optB88-vdW predicts that ordered W$_{0.5}$Mo$_{0.5}$IrCo$_{2}$ [Amm2, no. 38] has a density of states within about 0.2 eV of the Fermi level of 0.818 states/eV per atom, a spin polarisation near the Fermi level of 5.13 % and a largest spin moment on one atom of 0.467 μB.
HSE06 gives ordered RaSrSi$_{0.5}$Ge$_{0.5}$ [P$\bar{4}$m2, no. 115] a mean electron effective mass of 0.16 electron masses.
HSE06 gives carbon diselenide (CSe$_{2}$) [Pa$\bar{3}$, no. 205] (remark: doubtful: it includes the strain energy of another functional's geometry) a formation energy of 1.78 eV per atom.
SevenNet-0 (machine-learned potential) predicts that Fe$_{2}$Co$_{7}$Pd$_{3}$ [Cm, no. 8] (remark: doubtful: it relaxed to a cell whose proportions differ from the given one's by over 8%) has a shear modulus (Hill average) of 51.09 GPa, a Young's modulus (Hill average) of 138.1 GPa, a Poisson's ratio (Hill average) of 0.351, a longitudinal speed of sound in a polycrystal of 4.855 km/s, a transverse speed of sound in a polycrystal of 2.324 km/s and an elastic Debye temperature of 336.7 K.
PBEsol predicts that Au6InSb [Pmm2] (-1.5% uniaxial strain along [100]) has an energy relative to the unstrained cell of 0.598 meV/atom and a uniaxial stress, positive in tension of -0.657 GPa.
r2SCAN predicts that Y$_{6}$AsP$_{4}$Bi [C2/m, no. 12] has a volume of 24.6 Å³ per atom.
HSE06 predicts that Mg2Zn2Se3Te [P3m1] (on the lattice of Cd2Zn2Se3Te) has a calculated band gap of 1.61 eV.
Hartree-Fock gives tetragonal CHN (at a pressure of 2 GPa) a calculated smallest direct gap of 16.05 eV.
PBEsol gives ordered Hf$_{0.8}$Zr$_{0.2}$Ir [P4/mmm, no. 123] (at the lattice parameters of Hf$_{4}$ZrCo$_{5}$) (remark: doubtful) a density of states within about 0.2 eV of the Fermi level of 0.793 states/eV per atom.
r2SCAN gives Al$_{6}$N$_{2}$P$_{3}$As [P3m1, no. 156] (at a pressure of 4 GPa) a volume of 16.6 Å³ per atom.
PBEsol predicts that Hf$_{2}$Si$_{5}$C$_{7}$ [R3m, no. 160] has a mean electron effective mass of 0.47 electron masses.
PET-OMat-S (machine-learned potential) gives ZrIr$_{7}$ [Fm$\bar{3}$m, no. 225] a longitudinal speed of sound in a polycrystal of 5.168 km/s, a transverse speed of sound in a polycrystal of 2.996 km/s and an elastic Debye temperature of 400.6 K.
HISS predicts that Ni$_{4}$Au$_{2}$CuAgPb$_{8}$ [C2/m, no. 12] (at a pressure of 3 GPa) has a density of states within about 0.4 eV of the Fermi level of 0.384 states/eV per atom.
HSE06 gives NbCo4Pt [F-43m] (+1.5% biaxial strain in the (001) plane) a net magnetic moment of 1.15 μB per atom.
TASK predicts that C$_{4}$H$_{11}$NO$_{2}$Se [Pmn2$_{1}$, no. 31] has a hole mass (harmonic mean over directions) of 1.553 m_e.
PBEsol predicts that Ni2AlB2 [Cmmm] has a density of 6.065 g/cm³, a mean distance to the nearest neighbour of 2.017 Å, a lattice constant a of 2.972 Å, a lattice constant b of 11.03 Å, a lattice constant c of 2.773 Å and a mean distance from the Ni site to its 6 nearest neighbours of 2.160 Å.
WC predicts that KNaMnH$_{6}$ [F$\bar{4}$3m, no. 216] has a net magnetic moment of 0.33 μB per atom.
MS2 gives CrMn$_{2}$ [Fd$\bar{3}$m, no. 227] a density of states within about 0.2 eV of the Fermi level of 1.383 states/eV per atom.
PBEsol predicts that Ba3Gd2Se6 [I4/mmm] (on the lattice of Ba3Lu2Se6) has a mean distance to the nearest neighbour of 2.799 Å and a mean distance from the Gd site to its 5 nearest neighbours of 2.684 Å.
PBE0-1/3+SOC gives SiP4Se7 [P-3m1] a calculated band gap of 0.64 eV.
PBEsol+D3 predicts that CsNa$_{2}$As [R$\bar{3}$m, no. 166] has a bulk modulus of 14 GPa.
CHGNet 0.3.0 (machine-learned potential) predicts that Mo3S4 [R-3] has a volume of 19.9 Å³ per atom. In experiments on it, the volume is 18.99 Å³/atom (diffraction).
HSE06 gives dipotassium ditelluride (KTe) [Pbam, no. 55] a calculated band gap of 1.49 eV.
r2SCAN predicts that ordered Ba$_{2}$Sr$_{0.5}$Ca$_{0.5}$NBi [Cmmm, no. 65] has a bulk modulus of 42 GPa.
PBEsol predicts that Ga5N2PBi2 [R3m] has a volume of 19.0 Å³ per atom.
LDA predicts that CmSe2 [Fm-3m] has a net magnetic moment of 2.02 μB per atom.
MS-PBEl predicts that ZrScCu [P4/nmm, no. 129] has a density of states within about 0.2 eV of the Fermi level of 1.123 states/eV per atom.
PBEsol predicts that IrPt2NiAl4 [Cmmm] has a formation energy of -0.85 eV per atom.
r2SCAN predicts that CsCd4Bi3 [P4/mmm] (+2.4% uniaxial strain along [110], other dimensions held) has a density of states within about 0.2 eV of the Fermi level of 0.119 states/eV per atom, an energy relative to the unstrained cell of 1.608 meV/atom and a uniaxial stress, positive in tension of 0.814 GPa.
HSE06 predicts that BiNi$_{2}$GaO$_{6}$ [R3, no. 146] (biaxial ε$_{∥}$ = -2.4%, (11$\bar{2}$0) plane) has a lattice constant a of 5.068 Å, a lattice constant c of 13.64 Å, a density of 7.906 g/cm³, a mean distance to the nearest neighbour of 1.925 Å, a shortest distance from Ni to its first shell of neighbours of 1.829 Å and a longest distance from Ni to its first shell of neighbours of 2.170 Å.
r2SCAN predicts that Ce$_{2}$ZnNiN [P4/mmm, no. 123] (remark: without LO-TO splitting) has a highest zone-center phonon frequency of 591 cm⁻¹.
PBE+U gives LiEuGe$_{2}$ [Pnma, no. 62] a largest spin moment on one atom of 6.730 μB.